First-principles data

ordered PbS₀.₂Se₀.₆Te₀.₂ (space group #107) (-1.5% uniaxial strain along [001]) was studied in HSE06 hybrid DFT, where its calculated smallest direct gap equals 0.721 eV, its energy relative to the unstrained cell equals 1.124 meV/atom and its uniaxial stress, positive in tension equals -0.853 GPa.
Within HSE06 hybrid DFT, TaKO₃ (space group #221) is found to have a calculated smallest direct gap of 4.173 eV. As measured, it has a smallest direct gap of 4.15 eV (295 K, spectroscopic ellipsometry).
Ba₂KSbO₅ (space group #71) (on the lattice of KBa2BiO5) was studied in r2SCAN meta-GGA, where its calculated smallest direct gap equals 2.788 eV.
ordered In₀.₂Al₀.₈Sb₀.₈As₀.₂ (space group #160) was studied in r2SCANh, where its calculated smallest direct gap equals 0.681 eV.
Within RS-DDH, GeBi2Se4 (space group R-3m) (at 0.5 GPa) is found to have a calculated smallest direct gap of 0.589 eV.
Within DFT-LDA, WAlInO₆ (space group #163) (+1% biaxial strain in the (0001) plane) is found to have a calculated smallest direct gap of 2.653 eV.
Within HSE06 hybrid DFT, AgBC₄N₄ (space group #215) (-2% uniaxial strain along [001]) is found to have a calculated smallest direct gap of 6.041 eV.
Within GW (G₀W₀@HSE06), AgCu₃Cl₄ (space group #121) (+1.6% biaxial strain in the (001) plane) is found to have a calculated smallest direct gap of 2.447 eV.
ordered Mg₀.₄Hg₀.₂Zn₀.₄O (space group #160) (at 6 GPa) was studied in r2SCAN+D3(BJ), where its calculated smallest direct gap equals 0.301 eV.
Within GW (G₀W₀@HSE06), InNaLi₂Cl₆ (space group #146) (-0.8% biaxial strain in the (10-10) plane) is found to have a calculated smallest direct gap of 6.857 eV.
Ga4Te3Se (space group P3m1) (+1.5% shear strain between [0001] and [11-20]) was studied in HISS+SOC, where its calculated smallest direct gap equals 1.242 eV.
Y2O2Te (space group I4/mmm) (+0.8% biaxial strain in the (110) plane) was studied in WC, where its calculated smallest direct gap equals 2.184 eV.
Ga2Br4ICl (space group Cm) was studied in DD-r2SCANH, where its calculated smallest direct gap equals 4.319 eV.
SrSiO₃ (space group #221) was studied in RS-DDH, where its calculated smallest direct gap equals 6.077 eV.
Cs₂Te (space group #225) was studied in MS0, where its calculated smallest direct gap equals 2.730 eV. Measurements on Cs2Te (Pnma) find a band gap of 3.3 eV.
Within r2SCAN meta-GGA, Fr4Na4Te3Se (space group I4mm) is found to have a calculated smallest direct gap of 2.254 eV.
Within HSE06 hybrid DFT, ordered Hg₀.₅Zn₀.₅S (space group #33) (+2% biaxial strain in the (001) plane) is found to have a calculated smallest direct gap of 1.681 eV, an energy relative to the unstrained cell of 6.843 meV/atom and a mean in-plane stress, positive in tension of 2.367 GPa.
ordered In₀.₈Al₀.₂P (space group #44) (on the lattice of In4AlAs5) was studied in B3LYP, where its calculated smallest direct gap equals 1.307 eV. When In0.8Al0.2P (P63mc) is measured, the band gap is 1.8 eV (nanostructure, 300 K, broad cathodoluminescence peak assigned to the shell).
AgScSSe (space group #8) (-3% biaxial strain in the (010) plane, other dimensions held) was studied in optPBE-vdW, where its calculated smallest direct gap equals 1.324 eV.
ordered Mg₀.₂Cd₀.₈Se (space group #160) (-1.2% biaxial strain in the (0001) plane) was studied in HISS, where its calculated smallest direct gap equals 2.144 eV, its energy relative to the unstrained cell equals 2.389 meV/atom and its mean in-plane stress, positive in tension equals -1.148 GPa.
CdPb₂S₃ (space group #71) was studied in SCAN+rVV10, where its calculated smallest direct gap equals 1.497 eV.
ordered Cd₀.₇₅Zn₀.₂₅S₀.₇₅Se₀.₂₅ (space group #156) was studied in M06-SX, where its calculated smallest direct gap equals 1.860 eV.
zircon-type HfSiO₄ (+1.5% uniaxial strain along [001]) was studied in SCAN+rVV10, where its calculated smallest direct gap equals 6.428 eV.
Within r2SCAN+D3(BJ), InSbTe3 (space group R3m) (+1.5% shear strain between [1-100] and [0001]) (remark: doubtful: the gap is so narrow that the bands may be crossed or inverted) is found to have a calculated smallest direct gap of 0.762 eV.